r²SCAN+U run on AgMnF6 [P-1] finished: maximum on-site magnetic moment = 2.46 μ_B, saturation magnetization = 0.23 T, energy of the lowest non-ferromagnetic order relative to the ferromagnetic state = -18 meV per magnetic atom
DFT (r2SCAN) run on In5Sc3 [Cmmm] finished: maximum on-site magnetic moment = 0.26 μ_B, saturation magnetization = 0.00 T, magnitude of the spin polarization at the Fermi level = 0.00 %, energy of the lowest non-ferromagnetic order relative to the ferromagnetic state = -8 meV per magnetic atom
DFT (r2SCAN) run on Al2Fe3 [Fdd2] finished: maximum on-site magnetic moment = 2.60 μ_B, saturation magnetization = 1.34 T, magnitude of the spin polarization at the Fermi level = 60 %, energy of the lowest non-ferromagnetic order relative to the ferromagnetic state = 71 meV per magnetic atom
DFT (r2SCAN) run on Co3Ni [P63/mmc] finished: maximum on-site magnetic moment = 1.94 μ_B, saturation magnetization = 1.67 T, magnitude of the spin polarization at the Fermi level = 48 %, energy of the lowest non-ferromagnetic order relative to the ferromagnetic state = 122 meV per magnetic atom
DFT (r2SCAN) run on CaLa2Ni6 [P6/mmm] (remark: the magnetic order is undecided) finished: maximum on-site magnetic moment = 0.32 μ_B, saturation magnetization = 0.00 T, magnitude of the spin polarization at the Fermi level = 0.00 %, energy of the lowest non-ferromagnetic order relative to the ferromagnetic state = -2 meV per magnetic atom
r²SCAN+rVV10 run on GdI6Na3 [P21/c] (remark: the magnetic order is undecided) finished: maximum on-site magnetic moment = 7.00 μ_B, saturation magnetization = 0.22 T, energy of the lowest non-ferromagnetic order relative to the ferromagnetic state = 0.0 meV per magnetic atom
r²SCAN+U run on CsFe(SO4)2 [P-3] finished: maximum on-site magnetic moment = 4.08 μ_B, saturation magnetization = 0.00 T, energy of the lowest non-ferromagnetic order relative to the ferromagnetic state = -5 meV per magnetic atom
DFT (r2SCAN) run on Fe7Pt6 [R-3m] finished: maximum on-site magnetic moment = 3.01 μ_B, saturation magnetization = 1.47 T, magnitude of the spin polarization at the Fermi level = 53 %, energy of the lowest non-ferromagnetic order relative to the ferromagnetic state = 28 meV per magnetic atom
DFT (r2SCAN) run on Gd2Ni2Zn [Immm] finished: maximum on-site magnetic moment = 7.13 μ_B, saturation magnetization = 0.00 T, magnitude of the spin polarization at the Fermi level = 0.00 %, energy of the lowest non-ferromagnetic order relative to the ferromagnetic state = -15 meV per magnetic atom
r²SCAN+U run on MgCdFe2Ti2(PO4)6 [R3] finished: maximum on-site magnetic moment = 4.02 μ_B, saturation magnetization = 0.00 T, energy of the lowest non-ferromagnetic order relative to the ferromagnetic state = -17 meV per magnetic atom
DFT (r2SCAN) run on MnCo3 [Pmmn] finished: maximum on-site magnetic moment = 3.38 μ_B, saturation magnetization = 2.23 T, magnitude of the spin polarization at the Fermi level = 69 %, energy of the lowest non-ferromagnetic order relative to the ferromagnetic state = 56 meV per magnetic atom; vs observed: Co0.75Mn0.25 (alloy, Fm-3m): ordered moment 0.6 μB (for Co, average moment), saturation moment per atom 0.5 μB (magnetisation)
DFT (r2SCAN) run on GaMn2Zn [P4/mmm] finished: maximum on-site magnetic moment = 3.65 μ_B, saturation magnetization = 0.00 T, magnitude of the spin polarization at the Fermi level = 0.00 %, energy of the lowest non-ferromagnetic order relative to the ferromagnetic state = -55 meV per magnetic atom
DFT (r2SCAN) run on Gd3Zn11 [Immm] finished: maximum on-site magnetic moment = 7.25 μ_B, saturation magnetization = 1.07 T, magnitude of the spin polarization at the Fermi level = 11 %, energy of the lowest non-ferromagnetic order relative to the ferromagnetic state = 6 meV per magnetic atom
DFT (r2SCAN) run on TaIr3Al2 [P-3m1] finished: maximum on-site magnetic moment = 0.58 μ_B, saturation magnetization = 0.26 T, magnitude of the spin polarization at the Fermi level = 81 %, energy of the lowest non-ferromagnetic order relative to the ferromagnetic state = 24 meV per magnetic atom
r²SCAN+rVV10 run on S12Ta7 [C2/m] (remark: the magnetic order is undecided) finished: maximum on-site magnetic moment = 0.44 μ_B, saturation magnetization = 0.00 T, magnitude of the spin polarization at the Fermi level = 0.00 %, energy of the lowest non-ferromagnetic order relative to the ferromagnetic state = 0.0 meV per magnetic atom
r²SCAN+U+rVV10 run on orthorhombic perovskite CaO3V finished: maximum on-site magnetic moment = 0.75 μ_B, saturation magnetization = 0.00 T, energy of the lowest non-ferromagnetic order relative to the ferromagnetic state = -35 meV per magnetic atom
DFT (r2SCAN) run on CrN16Pt7 [R-3] finished: maximum on-site magnetic moment = 2.46 μ_B, saturation magnetization = 0.15 T, magnitude of the spin polarization at the Fermi level = 13 %, energy of the lowest non-ferromagnetic order relative to the ferromagnetic state = 9 meV per magnetic atom
PBE0 run on orthorhombic CoLa2O4 finished: maximum on-site magnetic moment = 2.52 μ_B, saturation magnetization = 0.00 T, energy of the lowest non-ferromagnetic order relative to the ferromagnetic state = -65 meV per magnetic atom; vs observed: ordered moment 2.9 μB (for Co)
r²SCAN+rVV10 run on In2Sm5Te2 [Cmce] (remark: 4f moments left out) finished: maximum on-site magnetic moment = 0.34 μ_B, saturation magnetization = 0.13 T, magnitude of the spin polarization at the Fermi level = 68 %, energy of the lowest non-ferromagnetic order relative to the ferromagnetic state = 10 meV per magnetic atom
DFT (r2SCAN) run on Hf4FeBi2 [I4/mcm] finished: maximum on-site magnetic moment = 1.67 μ_B, saturation magnetization = 0.10 T, magnitude of the spin polarization at the Fermi level = 11 %, energy of the lowest non-ferromagnetic order relative to the ferromagnetic state = 8 meV per magnetic atom
DFT (r2SCAN) run on GdO6SbTi [P312] (remark: the magnetic order is undecided) finished: maximum on-site magnetic moment = 6.88 μ_B, saturation magnetization = 0.71 T, energy of the lowest non-ferromagnetic order relative to the ferromagnetic state = 0.0 meV per magnetic atom
hybrid DFT (HSE06) run on B2GeNiO6 [R-3] (remark: the magnetic order is undecided) finished: maximum on-site magnetic moment = 1.75 μ_B, saturation magnetization = 0.27 T, energy of the lowest non-ferromagnetic order relative to the ferromagnetic state = 0.0 meV per magnetic atom
r²SCAN+U run on CaCoSi2O6 [C2/c] finished: maximum on-site magnetic moment = 2.63 μ_B, saturation magnetization = 0.00 T, energy of the lowest non-ferromagnetic order relative to the ferromagnetic state = -2 meV per magnetic atom; vs observed: ordered moment 3.3 μB (for Co, give or take 0.15, by neutron diffraction, on a powder)
DFT (r2SCAN) run on Cu3Zr4 [I4/mmm] (remark: the magnetic order is undecided) finished: maximum on-site magnetic moment = 0.40 μ_B, saturation magnetization = 0.00 T, magnitude of the spin polarization at the Fermi level = 0.00 %, energy of the lowest non-ferromagnetic order relative to the ferromagnetic state = -4 meV per magnetic atom